formula  space group  case  method  volume [Å3/atom]  lab value
monoclinic tin platinum selenide SnPtSe₄  No. 10  +1% biaxial strain parallel to (100)  r2SCAN+D3(BJ)  24  -
monoclinic ordered Mg₀.₇₅Zn₀.₂₅O  No. 12  -2.4% biaxial strain parallel to (001)  rigid-ion Morse (force field)  9  -
InHfN2F  P-6m2  -  PBE  14  -
B1 AlN  -  -2% biaxial strain parallel to (001)  PBEsol  8  unstrained AlN (P63mc): volume 10.43 Å³/atom (diffraction)